Calculated properties

- monoclinic GeSi₃O₈ (space group #5): RPBE volume 14.7 Å³ per atom
- hexagonal Ti₃Ag (space group #194): PET-OMAD-S (machine-learned potential) volume 16.5 Å³ per atom [experimental value: Ti3Ag (P4/mmm): volume = 17.31 Å³/atom (diffraction)]
- monoclinic Sb₄Se₃TeS₂ (space group #8): PBE+D3(BJ) volume 26.2 Å³ per atom
- monoclinic Ba₃In₂Sb₄ (space group #12): RPBE volume 39.2 Å³ per atom
- orthorhombic Nb₂SiN (space group #38): PET-MAD-S 1.6 (machine-learned potential) volume 13.6 Å³ per atom
- tetragonal PtAl (space group #123): PBEsol volume 14.3 Å³ per atom
- hexagonal YNb₆Sn₆ (space group #191): PBEsol volume 21.0 Å³ per atom [experimental value: volume = 20.92 Å³/atom (293 K, diffraction)]
- Heusler-type trimanganese silicide: PET-OMat-S (machine-learned potential) volume 11.1 Å³ per atom [experimental value: volume = 11.71 Å³/atom (diffraction)]
- orthorhombic Cs₂ZrPAs (space group #71): PET-OMat-S (machine-learned potential) (remark: doubtful: it relaxed to a cell whose proportions differ from the given one's by over 8%) volume 37.0 Å³ per atom
- hawleyite (cadmium monosulfide): MACE-MPA-0 (machine-learned potential) volume 26.3 Å³ per atom [experimental value: volume = 24.81 Å³/atom (diffraction)]
- trigonal CdZnTe₂ (space group #156): r2SCAN volume 31.8 Å³ per atom
- hexagonal ReFe₃ (space group #194): r2SCAN volume 11.0 Å³ per atom
- tetragonal Ga₂AlP₃ (space group #119): PBEsol volume 20.2 Å³ per atom
- chalcopyrite cadmium germanium diarsenide: r2SCAN volume 25.2 Å³ per atom
- monoclinic Ga₆P₅As (space group #5): PBE volume 21.3 Å³ per atom
- Ti (space group Fm-3m): MEAM (force field) volume 17.6 Å³ per atom [experimental value: Ti (P63/mmc): volume = 17.66 Å³/atom (diffraction)]